DFT results

[DFT (r2SCAN)] Sc2CrAlC [P4/mmm]: interband ε2 at 0.5 eV = 26, interband ε2 at 0.75 eV = 19, interband ε2 at 1 eV = 28, interband ε2 at 1.25 eV = 33, interband ε2 at 1.5 eV = 23, interband ε2 at 2 eV = 16
[DFT (r2SCAN)] tetragonal Sr-Ni-Zn compound SrNi₉Zn₄ [I4/mcm, #140]: Sr 4d partial density of states at the Fermi level per eV per Sr atom = 0.24, Ni 3d partial density of states at the Fermi level per eV per Ni atom = 0.95, Zn 3d partial density of states at the Fermi level per eV per Zn atom = 0.013
[r2SCAN+rVV10] monoclinic C₆H₅ClN₆ [Pc, #7]: mean atomic volume = 11 A^3/atom; vs expt.: volume 11.41 Å³/atom (293 K, diffraction)
[r2SCAN+rVV10] triclinic C₆H₉ClCuN₂O₄ [P1̄, #2]: bulk modulus B0 = 23 GPa